crystal  symmetry  system  theory  remark  result  lab value
chalcostibite CuSbS2  Pnma  -2.4% biaxial strain in the (001) plane  PBEsol  -  E_strained − E_unstrained 8.129 meV atom⁻¹; average in-plane stress (tensile positive) -2.790 GPa  -
YSc₂InN  #123  +1.5% [110] uniaxial strain  r2SCAN  -  frequency of the lowest Γ-point optical mode (negative values denote imaginary frequencies) 111.9 1/cm  -
Pb5SSeTe3  R3m  -  r2SCAN  without LO-TO splitting  highest-frequency Γ mode without LO–TO splitting 217 1/cm  -
Mg₄AuAg₂  #166  -  r2SCAN+SOC  -  volume 19.5 Å3/atom  -
BaAl₂Si₂O₈  #147  -  MS2  doubtful: it includes the strain energy of another functional's geometry  enthalpy of formation -3.19 eV atom⁻¹  BaAl2Si2O8 (phase not stated): formation enthalpy -4222.1 kJ/mol, or -3.3661 eV/atom (298 K)
CaSc2ZrO6  R3  -  SG4  -  mean clamped-ion dielectric constant 4.555; direction-averaged n(0) 2.134; birefringence Δn (n_e − n_o) -0.073  -
Co₂SiGe₂  #164  -  SevenNet-l3i5 (machine-learned potential)  -  volume 13.3 Å3/atom  -
Ni₃Sb  #194  -  PET-OMat-S (machine-learned potential)  -  volume 12.9 Å3/atom  Ni3Sb (Pmmn): volume 13.02 Å³/atom (diffraction)
Tl2PdO2  Cmc21  -  r2SCAN  -  ρ_calc 9.090 g/cm^3; avg. NN distance r_NN 2.189 Å; cell length a 3.142 Å; lattice parameter b 10.48 Å; mean radius of the first coordination shell around the thallium site 2.623 Å  -
TiRhSb  #216  at the lattice parameters of TiRhBi  HSE06  -  theoretical bandgap energy 1.40 eV  -
Ta₈Co₂SiGe  #89  -  HSE06  -  enthalpy of formation -0.33 eV atom⁻¹  -
LiIn₅  #123  -  r2SCAN  -  enthalpy of formation -0.10 eV atom⁻¹  -
double perovskite Ba₂ScNbO₆  #225  under 4 GPa pressure  r2SCAN  -  volume 13.7 Å3/atom  -
LiZnBiF₆  #143  -  PBEsol  -  elastic stiffness c13 47.01 GPa; elastic stiffness c33 121.3 GPa; elastic stiffness c44 34.06 GPa; polycrystalline Poisson's ratio ν (Hill average) 0.301; polycrystalline longitudinal elastic wave velocity v_l 3.895 km s⁻¹; polycrystalline transverse sound velocity 2.079 km s⁻¹  -
Cs5F4Br  C2/m  -  PET-MAD-S 1.6 (machine-learned potential)  without LO-TO splitting  highest-frequency Γ mode without LO–TO splitting 204 1/cm  -
HfZrTi₂Ni₄Ge₄  #6  [010]–[001] shear strain: +1.12%  r2SCAN  -  frequency of the lowest Γ-point optical mode (negative values denote imaginary frequencies) 112.8 1/cm  -
Cd4S3O  Cm  -  PET-OMAD-S (machine-learned potential)  -  Debye characteristic temperature from elastic data 207.3 K  -
HfSi₃C₄  #38  at the lattice parameters of TiSi₃C₄  LC-ωPBE  -  theoretical smallest valence-to-conduction band gap at the same k-point 7.438 eV  -
MgBe₂As₂  #164  -  PET-OMat-S (machine-learned potential)  without LO-TO splitting  highest-frequency Γ mode without LO–TO splitting 448 1/cm  -
Ta₂Re₂S₇Se  #156  -  HSE06+D3(BJ)  doubtful  enthalpy of formation -0.83 eV atom⁻¹  -
AsPO₂F₆  #2  under 4 GPa pressure  r2SCAN+D3(BJ)  -  frequency of the lowest Γ-point optical mode (negative values denote imaginary frequencies) 60.15 1/cm  -
MgScNi  #107  -  optPBE-vdW  without LO-TO splitting  highest-frequency Γ mode without LO–TO splitting 275 1/cm  -
Zn₂CdHgS₃Se  #6  +2.4% (001) biaxial strain  PBEsol  -  frequency of the lowest Γ-point optical mode (negative values denote imaginary frequencies) 30.11 1/cm  -
rock salt ZnO  -  +0.5% [001] uniaxial strain  r2SCAN  -  frequency of the lowest Γ-point optical mode (negative values denote imaginary frequencies) 222.8 1/cm  -